First-principles data

Calculations on HfScSi2 in No. 38 with DFT (r2SCAN) yield an E_form of -0.85 eV atom⁻¹. Calculations on BLiO3Zn in No. 9 with DFT (r2SCAN) yield a net spin moment of 0.00 μ_B/atom. Calculations on EuGaPt in No. 62 with DFT (r2SCAN) yield a bulk modulus B0 of 90 GPa. Calculations on dilithium telluride in No. 194 with DFT (r2SCAN) yield a mean atomic volume of 21.0 Å³ per atom. When Li2Te (Fm-3m) is measured, the volume is 22.93 Å³/atom (diffraction). Calculations on CaO2V in No. 141 with r2SCAN+U yield a mean atomic volume of 11.8 Å³ per atom. With DFT (r2SCAN), we obtain for SrReO4 in I41/a a net spin moment of 0.00 μ_B/atom. Calculations on Rb2NaBiF6 in Fm-3m with DFT (r2SCAN) yield a mass per unit volume of 4.74 g/cm^3, a decomposition energy (negative if stable) of 16 meV per atom and an E_coh per atom of 3.85 eV atom⁻¹. Calculations on ZrInSn in Cmcm with DFT (r2SCAN) yield an E_form of -0.42 eV atom⁻¹. Calculations on MgO4Te in No. 13 with DFT (r2SCAN) yield a net spin moment of 0.00 μ_B/atom. Calculations on an As3Si3Ti10(10-10) slab in No. 189 with DFT (r2SCAN) yield a surface energy per unit area of 1.90 J/m2. With DFT (r2SCAN), we obtain for a Ca2Ge3Pd4(111) slab in No. 64 a work function of 3.23 eV. Calculations on Sr3Zr2O7 in Cmc21 with hybrid DFT (HSE06) yield a calculated smallest valence-to-conduction band separation at the same k-point of 5.37 eV. With r2SCAN+U+rVV10, we obtain for Mn2O8V3 in No. 12 an E_form of -2.35 eV atom⁻¹. With DFT (r2SCAN), we obtain for Ce3N6Ta2 in No. 139 an E_form of -1.62 eV atom⁻¹. With DFT (r2SCAN), we obtain for AgGaS4Zn2 in No. 121 a mass per unit volume of 4.42 g/cm^3, a decomposition energy (negative if stable) of 10 meV per atom and an E_coh per atom of 3.36 eV atom⁻¹. With HSE06, with r2SCAN's spin-orbit correction, we obtain for Cs2Se3Zr in No. 63 a calculated cell absorber Eg of 2.12 eV. With r2SCAN+U, we obtain for Mn2NaO4 in No. 62 a bulk modulus B0 of 119 GPa. Calculations on a barium diazenide(10-1) slab in No. 15 with DFT (PBEsol) yield a work function of 1.66 eV. Calculations on π-gadolinium orthoborate in No. 15 with DFT (r2SCAN) yield a mass per unit volume of 6.34 g/cm^3, a decomposition energy (negative if stable) of -76 meV per atom and an E_coh per atom of 7.06 eV atom⁻¹. Calculations on Au2ZrAl in Pmmn with DFT (r2SCAN) yield a bulk modulus B0 of 148 GPa. With DFT (r2SCAN), we obtain for Ca2ClH3 in No. 164 a rigidity modulus of 31 GPa and a modulus of elasticity in tension of 76 GPa. With HSE06 fit to orders, we obtain for double perovskite Ba2CoO6Re (transition: Curie) a mean-field TC from exchange constants fitted to HSE06 energies of magnetic configurations of 69 K, a Curie-Weiss temperature from HSE06 energy mapping of -104 K, a spin-wave bandwidth (HSE06, total-energy mapping) of 42 meV and a spin stiffness D (HSE06, fit to magnetic orderings) of 40 meV Å². Calculations on ErGeNiSi2 in No. 65 with r2SCAN+DMFT at 600 K with a fixed double counting, paramagnetic (remark: 4f levels left out; 4f moments left out) yield a band gap of the paramagnetic state from DMFT of 0.0 eV, a DMFT mass enhancement of 1.04, a DMFT-calculated electronic heat capacity coefficient per f.u. of 2.7 mJ/(mol K²), a largest equal-time local moment ⟨m_z²⟩^(1/2) from dynamical mean-field theory (DMFT) of 0.94 μ_B and a largest long-lived local moment of the paramagnet along a single axis from dynamical mean-field theory of 0.03 μ_B. With a photovoltaic cell's simulation (drift-diffusion, with HSE06's gap and AMSET on r2SCAN's bands), we obtain for BiSiTe3 in No. 162 a PV cell efficiency (lamp illumination) of 0 %. With DFT (r2SCAN), we obtain for Fe4Ge4Zr3 in No. 71 a site magnetic moment (max.) of 2.43 μ_B, a magnetisation μ0M of 0.00 T, an absolute value of the spin polarization at EF of 0.00 % and a FM stabilisation energy against the most favourable competing order of -8 meV per magnetic atom. With DFT (r2SCAN), we obtain for Ca2CoGe4Ru3 in No. 115 a mean atomic volume of 17.6 Å³ per atom. Calculations on an Ag3Sb2Sr(111) slab in No. 12 with DFT (r2SCAN) yield a surface energy per unit area of 0.50 J/m2. With DFT (r2SCAN), we obtain for Gd3YO6 in Ia-3 a net spin moment of 0.00 μ_B/atom. Calculations on rock-salt yttrium monosulphide with DFT (r2SCAN) yield a calculated energy gap of 0.00 eV. Experimentally, it has a band gap of 0 eV (a metal, no gap). With DFT (r2SCAN), we obtain for an As3Ge3K(001) slab in No. 62 a VBM depth below vacuum of 3.32 eV. Calculations on AsS2Sb2 in No. 12 with r2SCAN+rVV10 yield a mass per unit volume of 5.18 g/cm^3, a decomposition energy (negative if stable) of -9 meV per atom and an E_coh per atom of 3.19 eV atom⁻¹. In experiments on it, the density is 5.21 g/cm³ (pääkkönenite, calculated from X-ray cell). With rev-vdW-DF2, we obtain for CdIn2F4 in I4/mmm an E_form of -2.00 eV atom⁻¹.